compound, symmetry, case, expt., functional, remark, result
vanadyl molybdate (VMoO5), -, "two-dimensional structure, uniaxial strain of +2% in the sheet plane, transverse to the shortest primitive vector, no Poisson relaxation", -, DFT-PBEsol, doubtful, net magnetic moment μ 0.1 μ_B/atom
Sr2ZrRuO6, I4/m, "-4.5% biaxial strain parallel to (001), zero out-of-plane strain", -, DFT-PBEsol, -, DOS spin polarization near E_F -86.31 %; highest spin moment of any atom 1.361 μB; elastic strain energy 72.05 meV/atom; average in-plane stress (tensile positive) -21.53 GPa
wurtzite AlN, P63mc, on the lattice of GaN, "unstrained AlN (adamantine, P63mc): band gap = 6.2 eV (300 K)", RPBE, -, calculated direct band gap 3.168 eV
ordered Mg0.5Hg0.5S, R3m, +3% isotropic strain within the (0001) plane, -, GW (G₀W₀@PBE), -, calculated band-gap energy 1.3 eV
YAlO3, Pnma, -, "density = 5.35 g/cm³ (perovskite, from unit-cell volume), a = 3.68 Å (perovskite, pseudocubic one-formula cell, on the paper's own axes)", DFT-PBE, -, density 5.215 g/cm^3; average distance from each atom to its closest neighbor 1.989 Å; lattice parameter a 5.383 Å; cell parameter along the b axis 7.438 Å; lattice parameter c 5.213 Å; minimum distance from Al to any other atom 1.920 Å
Tl2MnCoBr6, P-3m1, -, -, DFT-PBE, doubtful, DOS spin polarization near E_F -61.67 %
MgGeZnO3, P3m1, -, -, DFT-PBEsol, without LO-TO splitting, highest Γ-point phonon frequency 565 cm-1
wurtzite mercury telluride, P6_3mc, keeping the CdTe lattice, unstrained HgTe (F-43m): bulk modulus = 42.3 GPa, PET-OMat-S (machine-learned potential), -, bulk modulus B_0 33 GPa